Simulation summary

DFT (r2SCAN) predicts that the In4NiLa(112) surface (Cmcm) (terminated by In over Ni) has an E_vac − EF of 3.95 eV.
DFT (r2SCAN) gives the Ru2LaSi2(101) surface (I4/mmm) (terminated by Si over Ru) an E_vac − EF of 4.59 eV.
r²SCAN+rVV10 gives the ZnLa3O(110) surface (Imma) (terminated by a half-occupied layer of O over La) an E_vac − EF of 3.17 eV.
DFT (r2SCAN) gives the Sc2TeSe(01-12) surface (R3m) (terminated by Sc over Se, Sc and Te) an E_vac − EF of 2.80 eV.
r²SCAN+rVV10 predicts that the IrBa6O2(110) surface (C2/c) (terminated by Ba over Ba) has an E_vac − EF of 2.23 eV.
DFT (r2SCAN) predicts that the Ni2SrB2(001) surface (Cmcm) (terminated by a half-occupied layer of Sr over B) has an E_vac − EF of 2.63 eV.
r²SCAN+rVV10 gives the (101) surface of AgIn2AsSe2 (I-4m2) (ending in Se over In) an E_vac − EF of 4.92 eV.
DFT (r2SCAN) gives the Ag3SeF2(011) surface (Immm) (terminated by a half-occupied layer of Ag over F) an E_vac − EF of 5.47 eV.
DFT (r2SCAN) gives the Mg23Th6(110) surface (Fm-3m) (terminated by 2 Mg over 2 Mg) an E_vac − EF of 3.62 eV.
DFT (r2SCAN) predicts that the ZnCuSr2O2Se2(10-10) surface (P3m1) (terminated by CuO (out of CuZnO2) over SrSe) has an E_vac − EF of 4.87 eV.
DFT (r2SCAN) gives the pyrite-type PtSb2(111) surface (terminated by 3 Sb over Sb) an E_vac − EF of 4.59 eV.
DFT (r2SCAN) predicts that the AlPt3(110) surface (Pm-3m) (terminated by a half-occupied layer of PtAl over 2 Pt) has an E_vac − EF of 4.98 eV.
DFT (r2SCAN) gives the (100) surface of Y3AlN (Pm-3m) (ending in YAl over Y2N) an E_vac − EF of 2.97 eV.
DFT (r2SCAN) gives the hexagonal close-packed Os(10-11) surface (terminated by Os over Os) an E_vac − EF of 5.29 eV. Experiment gives Os (P63/mmc) a work function of 4.83 eV (vacuum thermionic emission).
DFT (r2SCAN) predicts that the (110) surface of TmRh3B (Pm-3m) (ending in half a plane of Rh over TmRhB) has an E_vac − EF of 4.12 eV.
DFT (r2SCAN) gives the (0001) surface of L11 PtCu (R-3m) (ending in Cu over Pt) an E_vac − EF of 4.87 eV.
DFT (r2SCAN) predicts that the GaMnFe2(101) surface (I4/mmm) (terminated by a half-occupied layer of Fe over Mn) has an E_vac − EF of 3.79 eV.
DFT (r2SCAN) predicts that the SnFeRu2(110) surface (Fm-3m) (terminated by SnFeRu2 over SnFeRu2) has an E_vac − EF of 4.47 eV.
DFT (r2SCAN) predicts that the Ir5FeMg2B2(100) surface (P4/mbm) (terminated by B over Ir) has an E_vac − EF of 5.18 eV.
DFT (r2SCAN) gives the cubic Laves phase Al2Tb(100) surface (terminated by Tb over 2 Al) an E_vac − EF of 2.96 eV.
DFT (r2SCAN) predicts that the (101) surface of Zn2SnGeAs4 (I-4) (ending in half a plane of Zn over As) has an E_vac − EF of 4.79 eV.
DFT (r2SCAN) gives the (0001) surface of kagome Fe3Sn2 (R-3m) (ending in Sn over Sn) an E_vac − EF of 4.54 eV.
DFT (r2SCAN) gives the Cu3Mn(101) surface (I4/mmm) (terminated by Cu over Cu and Cu) an E_vac − EF of 4.21 eV.
DFT (r2SCAN) gives the Cu2GeSe3(001) surface (Cc) (terminated by 2 Cu over Ge) an E_vac − EF of 4.67 eV.